Sr2PtO (R-3m) was studied in hybrid DFT (HSE06), where its volume equals 22 Å³ per atom.

Li₅Fe₂O₈ (lithium iron oxide) (P2) was studied in r2SCAN+U, where its volume equals 9 Å³ per atom.

Within DFT (r2SCAN), GeSi2O6 (I-42d) is found to have a volume of 15 Å³ per atom.

Within DFT (r2SCAN), Hf₅Si₃N (P6₃/mcm) is found to have a volume of 16 Å³ per atom.

lithium bisulfate (P1) was studied in r2SCAN+rVV10, where its volume equals 11 Å³ per atom.

Ba4Mn3NbO12 (R-3m) was studied in DFT (r2SCAN), where its volume equals 13 Å³ per atom.

Within DFT (r2SCAN), SrRuSbO6 (P-31m) is found to have a volume of 14 Å³ per atom.

Within r2SCAN+U, WTcCl₇ (tungsten technetium chloride) (C2/m) is found to have a volume of 26 Å³ per atom.

Au(AsF₆)F₂ (P1̄) was studied in r2SCAN+D4, where its volume equals 14 Å³ per atom.

Au₃In₈Pb intermetallic (Pm3̄m) was studied in DFT (r2SCAN), where its volume equals 26 Å³ per atom.

rubidium hexafluorophosphate (P6₃/mmc) was studied in DFT (r2SCAN), where its volume equals 15 Å³ per atom.

SbBO₃ (P1̄) (no spin) was studied in DFT (r2SCAN), where its volume equals 14 Å³ per atom.

Within r2SCAN+rVV10, Na₃Mn₃BiP₂ (sodium manganese bismuth phosphide) (C2/m) is found to have a volume of 21 Å³ per atom.

Within r2SCAN+rVV10, TlTaOI₄ (C2) is found to have a volume of 32 Å³ per atom.

Yb2NiSi (Amm2) was studied in DFT (r2SCAN), where its volume equals 21 Å³ per atom.

Within DFT (r2SCAN), CrB₂O₄ (P2₁/c) is found to have a volume of 10 Å³ per atom.

TlLuSe₂ (thallium lutetium selenide) (P6₃/mmc) was studied in r2SCAN+rVV10, where its volume equals 27 Å³ per atom.

Within r2SCAN+rVV10, natalyite (NaVSi₂O₆) is found to have a volume of 11 Å³ per atom. In experiments on NaVSi2O6 (C2/c), the volume is 10.70 Å³/atom (diffraction).

PbB₂O₃F₂ (P2₁) was studied in r2SCAN+rVV10, where its volume equals 10 Å³ per atom.

Cr₄PtCuAu₂ intermetallic (P4/mmm) was studied in DFT-PBE, where its volume equals 15 Å³ per atom.

ZrW₈Al intermetallic (R3̄m) (no spin) was studied in DFT-PBE, where its volume equals 16 Å³ per atom.

dilithium chromate (I4̄) (no spin) was studied in DFT-PBE, where its volume equals 13 Å³ per atom. As measured, Li2CrO4 (R-3) has a volume of 12.68 Å³/atom (diffraction).

Within DFT-PBE, FeB (Pm-3m) is found to have a volume of 8 Å³ per atom. In experiments on FeB (Pnma), the volume is 8.23 Å³/atom (300 K, diffraction).

Ba5Ta4S15 (P63/mmc) was studied in HSEsol, where its volume equals 24 Å³ per atom.